DFT results

[DFT (r2SCAN)] intermetallic Al2NiAg (space group P2/m): density of states within about 0.4 eV of the Fermi level = 0.370 states/eV per atom
[hybrid DFT (HSE06)] cubic SnTe, (001) facet, 6.3 Å film: computed band gap = 0.8 eV [expt.: bulk SnTe (NaCl type, Fm-3m): band gap = 0.18 eV (300 K)]
[DFT (LDA)] AuSn2 (space group I4/mmm), (001) surface, 19.4 Å film: work function = 4.6 eV
[PBE+D3(BJ)] As2Te3 (space group C2/m), 2D slab, 2 layers: electron affinity = 4.2 eV
[DFT (PBEsol)] face-centered cubic Rh: volume = 14 Å³/atom [expt.: volume = 13.75 Å³/atom (diffraction)]
[DFT (PBEsol)] fcc Cu, (110) facet, 5.1 Å film: work function = 4.5 eV [expt.: work function = 4.7 eV (fcc, (110) face)]
[DFT (PBE)] ZrSi, (010) film, about 8 Å thick, with Sn for the outermost Si: work function = 4.1 eV
[PBE+D3(BJ)] β-InSe, 2D slab, 2 layers: computed band gap = 1.1 eV [expt.: bulk InSe (P63/mmc): band gap = 1.34 eV (single crystal, 17 K, optical absorption edge)]
[DFT (LDA)] L11 CuNi (space group R-3m): mean Fermi velocity = 3.564 10⁵ m/s, largest spin moment on one atom = 0.000 μB
[DFT (r2SCAN)] Sn2ZnO3 (tin zinc oxide), neutral oxygen monovacancy (next to 1 Sn and 3 Zn) in a sheet, 36-atom cell (remark: doubtful: it relaxed to a cell whose proportions differ from the given one's by over 8%): electron affinity = 2.9 eV
[PBE+D3(BJ)] Mg2Sn3O8 (magnesium tin oxide) (space group C2/m), (100) facet, 14.8 Å film (remark: doubtful: it includes the strain energy of another functional's geometry): surface energy = 0.9 J/m2
[DFT (PBEsol)] zinc blende SiC, (110) facet, 7.8 Å film, hydrogen-capped: ionization potential = 5.1 eV
[DFT (r2SCAN)] Ti2AlN (space group P63/mmc): density of states within about 0.4 eV of the Fermi level = 0.431 states/eV per atom
[DFT (r2SCAN)] L10 IrV (space group P4/mmm), (110) surface, 7.7 Å film: computed band gap = 0.0 eV
[DFT (PBE)] GeSi2N4 (space group P21/m), (010) facet, 7.5 Å film: electron affinity = 4.9 eV
[RPBE+D3] PbI2 (lead iodide) (space group P63mc), 2D slab, 4 layers: ionization potential = 5.8 eV
[revPBE] Li3AlGa2O6 (lithium aluminum gallium oxide) (space group C2/m) (remark: doubtful): hole mass (harmonic mean over directions) = 1.762 m_e
[DFT (PBEsol)] Nb3S3TeSe2, 2D slab: computed band gap = 0.0 eV
[DFT (r2SCAN)] TaWGe2Si2, (100) film, about 8 Å thick (on the ordered crystal's own axes) (remark: doubtful): density of states within about 0.2 eV of the Fermi level = 0.632 states/eV per atom
[SevenNet-0 (machine-learned potential)] TaVN2 (tantalum vanadium nitride) (space group P-6m2), (11-20) facet, 4.3 Å film: surface energy = 2.0 J/m2
[DFT (LDA)] SrAlGe (space group P-6m2), (11-20) surface, 8.7 Å film: work function = 3.9 eV
[TPSS] cubic InN, (110) facet, 5.4 Å film: ionization potential = 5.1 eV
[DFT (PBE)] intermetallic CoAuZn2 (space group P4/mmm): magnetic moment = 0.1 μB/atom
[PET-MAD-S 1.6 (machine-learned potential)] intermetallic RuIr (space group C2/m), (100) facet, 13.2 Å film: surface energy = 2.5 J/m2